First-principles data

With LDA, we obtain for MoAg [Pm-3m] (remark: without LO-TO splitting) a highest zone-center phonon frequency of 179 cm-1.
With SevenNet-l3i5 (machine-learned potential), we obtain for K<sub>2</sub>PdF<sub>3</sub>I [Amm2] (remark: without LO-TO splitting) a highest zone-center phonon frequency of 401 cm-1.
With MACE-MPA-0 (machine-learned potential), we obtain for MoPdSi [Pnma] (remark: doubtful: it relaxed to a cell whose proportions differ from the given one's by over 8%; without LO-TO splitting) a highest zone-center phonon frequency of 331 cm-1.
Calculations on Cd<sub>3</sub>Y<sub>4</sub>Fe<sub>2</sub> [P2/m] with MACE-MPA-0 (machine-learned potential) (remark: without LO-TO splitting) yield a highest zone-center phonon frequency of 258 cm-1.
With HSE06, we obtain for Ni<sub>4</sub>BGe [P4/mmm] (remark: without LO-TO splitting) a highest zone-center phonon frequency of 490 cm-1.
With PET-OMat-S (machine-learned potential), we obtain for LiTcO<sub>4</sub> [Cmcm] (remark: without LO-TO splitting) a highest zone-center phonon frequency of 931 cm-1.
Calculations on Sc4RhPt2Ga [R-3m] with MACE-MPA-0 (machine-learned potential) (remark: without LO-TO splitting) yield a highest zone-center phonon frequency of 224 cm-1.
With HSE06, we obtain for SrOsF<sub>6</sub> [R-3m] (remark: without LO-TO splitting) a highest zone-center phonon frequency of 652 cm-1.
Calculations on ScLuAl2O6 [P-3m1] with SevenNet-l3i5+D3(BJ) (machine-learned potential) (remark: without LO-TO splitting) yield a highest zone-center phonon frequency of 763 cm-1.
Calculations on ScInCS [P2/m] with PET-MAD-S 1.6 (machine-learned potential) (remark: without LO-TO splitting) yield a highest zone-center phonon frequency of 601 cm-1.
With Stillinger-Weber (force field), we obtain for Cd<sub>2</sub>Zn<sub>2</sub>STe<sub>3</sub> [R3m] (remark: without LO-TO splitting) a highest zone-center phonon frequency of 377 cm-1.
With MACE-MPA-0 (machine-learned potential), we obtain for TaW2Ti4Nb2 [C2/m] (remark: without LO-TO splitting) a highest zone-center phonon frequency of 226 cm-1.
With r2SCAN+D4, we obtain for Cs<sub>2</sub>UO<sub>2</sub>Cl<sub>4</sub> [C2/m] (+0.75% biaxial strain parallel to (001)) (remark: without LO-TO splitting) a highest zone-center phonon frequency of 910 cm-1. Experiment gives unstrained Cs2UO2Cl4 (C2/m) a highest zone-centre phonon of 922 cm⁻¹ (infrared spectroscopy).
With HSE06, we obtain for WRuCoAl [Pmmm] (remark: without LO-TO splitting) a highest zone-center phonon frequency of 348 cm-1.
Calculations on WNi<sub>3</sub> [Pm-3n] with HSE06 (remark: without LO-TO splitting) yield a highest zone-center phonon frequency of 420 cm-1.
Calculations on Ru<sub>3</sub>Al<sub>2</sub>Co<sub>7</sub> [P3m1] with PET-OMat-S (machine-learned potential) (remark: without LO-TO splitting) yield a highest zone-center phonon frequency of 349 cm-1.
With MACE-MPA-0 (machine-learned potential), we obtain for Zr4Ag3Au5 [I4mm] (remark: without LO-TO splitting) a highest zone-center phonon frequency of 191 cm-1.
With PBEsol, we obtain for BeZnSeTe [Pmm2] (-3% biaxial strain parallel to (010)) (remark: without LO-TO splitting) a highest zone-center phonon frequency of 503 cm-1.
Calculations on Nb<sub>8</sub>CuNi<sub>3</sub> [C2/m] with MACE-MPA-0 (machine-learned potential) (remark: without LO-TO splitting) yield a highest zone-center phonon frequency of 223 cm-1.
With SevenNet-0 (machine-learned potential), we obtain for W<sub>4</sub>Mo<sub>3</sub> [R-3m] (remark: without LO-TO splitting) a highest zone-center phonon frequency of 176 cm-1.
Calculations on NbAu<sub>7</sub> [Fm-3m] with WC (remark: without LO-TO splitting) yield a highest zone-center phonon frequency of 173 cm-1.
With PBEsol, we obtain for BaScAgTe3 [Cmcm] (remark: without LO-TO splitting) a highest zone-center phonon frequency of 203 cm-1.
With PBEsol, we obtain for FeZn<sub>12</sub> [Im-3] (remark: without LO-TO splitting) a highest zone-center phonon frequency of 236 cm-1.
Calculations on HfMnRhGe [F-43m] with BEEF-vdW (remark: without LO-TO splitting) yield a highest zone-center phonon frequency of 231 cm-1.
With CHGNet 0.3.0+D3(BJ) (machine-learned potential), we obtain for C<sub>5</sub>H<sub>10</sub>CdN<sub>4</sub>O<sub>4</sub>S<sub>2</sub> [P2<sub>1</sub>2<sub>1</sub>2<sub>1</sub>] (pressurized to 4 GPa) (remark: without LO-TO splitting) a highest zone-center phonon frequency of 3325 cm-1.
Calculations on Hf<sub>2</sub>Ti<sub>2</sub>MoIr<sub>3</sub> [I-4m2] with PET-MAD-S 1.6 (machine-learned potential) (remark: without LO-TO splitting) yield a highest zone-center phonon frequency of 296 cm-1.
Calculations on Rh3Pt2 [R-3m] with SevenNet-l3i5 (machine-learned potential) (remark: without LO-TO splitting) yield a highest zone-center phonon frequency of 240 cm-1.
Calculations on BaAlBr<sub>6</sub> [Fm-3m] with MACE-MPA-0 (machine-learned potential) (remark: without LO-TO splitting) yield a highest zone-center phonon frequency of 183 cm-1.
With MACE-MPA-0 (machine-learned potential), we obtain for YSc2Se3 [P-3m1] (remark: without LO-TO splitting) a highest zone-center phonon frequency of 184 cm-1.
With SevenNet-l3i5 (machine-learned potential), we obtain for Ba<sub>2</sub>Pd<sub>4</sub>AuSb<sub>3</sub> [P-4m2] (remark: without LO-TO splitting) a highest zone-center phonon frequency of 145 cm-1.
Calculations on FeNi<sub>4</sub> [I4/m] with PBEsol (remark: without LO-TO splitting) yield a highest zone-center phonon frequency of 266 cm-1.
With r2SCAN+D3(BJ), we obtain for C<sub>8</sub>H<sub>10</sub> [Pbca] ((100) in-plane biaxial strain of -4.5%, no out-of-plane cell relaxation) (remark: without LO-TO splitting) a highest zone-center phonon frequency of 3426 cm-1.